Computed values

Within r2SCAN, hcp Ag is found to have a volume of 17 Å³/atom. In the lab, Ag (P63/mmc) shows a volume of 17.81 Å³/atom (diffraction). Hg3S2Te (P3m1) was studied in LDA (remark: doubtful), where its shear modulus (Hill average) equals 11.08 GPa, its Young's modulus (Hill average) equals 31.22 GPa, its elastic constant C11 equals 75.21 GPa, its elastic constant C12 equals 52.56 GPa, its elastic constant C13 equals 41.78 GPa and its elastic constant C33 equals 92.17 GPa. Within RPBE, zinc-blende InP (F-43m) (-1.5% biaxial strain in the (001) plane) is found to have a lowest optical phonon at the zone centre (negative if imaginary) of 278.7 cm⁻¹. AgTlCrO3 (Pnma) was studied in PBE+U, where its volume equals 14 Å³/atom. GeTe (Pnma) was studied in LDA (remark: doubtful: it includes the strain energy of another functional's geometry), where its energy relative to the R3m structure equals 15.09 meV/atom. Cu2O (Pn-3m) (under biaxial strain of +4.5% in the (001) plane) was studied in PET-OMAD-S+D3(BJ) (machine-learned potential) (remark: without LO-TO splitting), where its highest zone-center phonon equals 693 cm-1. As measured, unstrained Cu2O (cuprite, Pn-3m) has a highest zone-centre phonon of 605 cm⁻¹ (single crystal, infrared reflectance with Kramers-Kronig transformation). K2SeO (P63mc) (-0.8% uniaxial strain along [0001]) was studied in LDA, where its computed band gap equals 0.8 eV. Within MACE-MPA-0 (machine-learned potential), Nb2TiMoS8 (Cm) (remark: without LO-TO splitting) is found to have a highest zone-center phonon of 426 cm-1. Rb5AuSb2 (R-3m) was studied in MACE-MPA-0 (machine-learned potential) (remark: without LO-TO splitting), where its highest zone-center phonon equals 165 cm-1. Within PBE, AgCuIn (I4mm) is found to have a density of states within about 0.2 eV of the Fermi level of 0.254 states/eV per atom and a mean Fermi velocity of 11.82 10⁵ m/s. CsCl-type FeAl (under biaxial strain of +0.8% in the (001) plane) was studied in revPBE, where its magnetic moment equals 0.4 μB/atom. 1T-FeCl2 (P-3m1) was studied in PBE, where its density of states within about 0.2 eV of the Fermi level equals 0.757 states/eV per atom, its mean Fermi velocity equals 1.612 10⁵ m/s, its spin polarisation near the Fermi level equals -100 % and its largest spin moment on one atom equals 3.534 μB. Experimentally, FeCl2 (hexagonal, R-3m) has an ordered moment of 4.4 μB (for Fe, neutron diffraction). Within PBEsol, Ba2SrZr2Nb2O12 (R-3m) is found to have a formation energy of -3.2 eV/atom. CdSiBi2 (I-42d) was studied in PBEsol, where its volume equals 33 Å³/atom. Within PBE, ZrTi6N7 (C2/m) (+1.5% biaxial strain parallel to (001), zero out-of-plane strain) is found to have a computed band gap of 0.0 eV. YPbPS (P4/mmm) (under biaxial strain of -4.5% in the (001) plane) was studied in PW91, where its density of states within about 0.2 eV of the Fermi level equals 0.054 states/eV per atom, its energy relative to the unstrained cell equals 70.67 meV/atom and its mean in-plane stress, positive in tension equals -11.25 GPa. Within r2SCAN, a two-dimensional crystal of HfSe2 is found to have a hole mass (harmonic mean over directions) of 0.199 m_e. AlGa2N2As (I-4m2) was studied in PBE+D3(BJ), where its formation energy equals -0.5 eV/atom. HfZrN2 (C2/m) (uniaxial strain ∥ [010]: -3.6%, transverse dimensions constant) was studied in LDA, where its density of states within about 0.2 eV of the Fermi level equals 0.290 states/eV per atom. Within PBEsol, Hg4SSe3 (Pm) (same cell size and shape as Cd4SSe3) is found to have a mean distance to the nearest neighbour of 2.579 Å and a mean distance from the Hg site to its 4 nearest neighbours of 2.610 Å. Within MACE-MPA-0 (machine-learned potential), ZnSO4 (Pnma) is found to have a volume of 12 Å³/atom. Experimentally, it has a volume of 11.48 Å³/atom (diffraction). h-BN (P63/mmc) (-4.5% biaxial strain in the (0001) plane, other dimensions held) was studied in LDA, where its electron effective mass equals 0.52 m_e. Within PBEsol, ZrHfSi2 (Pmmn) is found to have a lattice constant a of 3.874 Å, a lattice constant b of 7.544 Å, a lattice constant c of 4.774 Å, a density of 7.758 g/cm³ and a mean distance to the nearest neighbour of 2.706 Å. Within PBE, CoNiAl2 (P4/mmm) is found to have a volume of 12 Å³/atom. GeSi2N4 (R3m) (at 4 GPa) was studied in GFN1-xTB (tight binding), where its volume equals 9 Å³/atom. Within PET-OMAD-S (machine-learned potential), ScYN2 (I41/amd) is found to have a formation energy of -1.9 eV/atom. Within PBE, YCrO3 (Pnma) (-1.5% biaxial strain in the (001) plane) (remark: not the ground state) is found to have a largest spin moment on one atom of 2.749 μB, an energy relative to the unstrained cell of 5.335 meV/atom and a mean in-plane stress, positive in tension of -4.956 GPa. When unstrained YCrO3 (Pnma) is measured, the ordered moment is 2.96 μB (for Cr, 4.2 K). Within r2SCAN, YAgGe (P-62m) ([11-20] axis strained uniaxially by -2%) is found to have a lattice constant a of 7.125 Å, a lattice constant c of 4.235 Å, a density of 7.299 g/cm³, a mean distance to the nearest neighbour of 2.780 Å, a shortest distance from Ge to its first shell of neighbours of 2.684 Å and a longest distance from Ge to its first shell of neighbours of 3.014 Å. Within MACE-MPA-0 (machine-learned potential), GaNO4 (P3121) is found to have a lowest optical phonon at the zone centre (negative if imaginary) of 71.04 cm⁻¹. Within PET-OMat-S+D3(BJ) (machine-learned potential), Al2TeSe (R3m) is found to have an elastic constant C44 of 8.35 GPa and a Poisson's ratio (Hill average) of 0.248. MnFe (Pm-3m) ([111] axis strained uniaxially by -3%) was studied in MEAM (force field), where its volume equals 12 Å³/atom. Within PBEsol, KNi2Se2 (I4/mmm) (+1.6% biaxial strain in the (001) plane) is found to have a strain normal to the (001) plane of -2.259 %.